[HSE06 hybrid DFT] NiCrF6 (I4/m): calculated energy gap = 2.74 eV
[r2SCAN meta-GGA] T′-neodymium cuprate (remark: 4f levels left out): calculated energy gap = 0.25 eV
[HSE06 hybrid DFT] K2Ni3S4 (Fddd): calculated energy gap = 2.21 eV
[HSE06 hybrid DFT] stannite-type GaZn2CuSe4: calculated energy gap = 1.86 eV
[r2SCAN+D4] alpha-bismuth triborate: calculated energy gap = 4.36 eV; vs experimental value: band gap = 4.55 eV (single crystal)
[r2SCAN meta-GGA] BeLiBN2 (I-4m2): calculated energy gap = 3.91 eV
[DFT (PBE)] RbGa3 (I-4m2): calculated energy gap = 0.16 eV
[HSE06 hybrid DFT] AgAuIn2Te4 (P-42m): calculated energy gap = 1.21 eV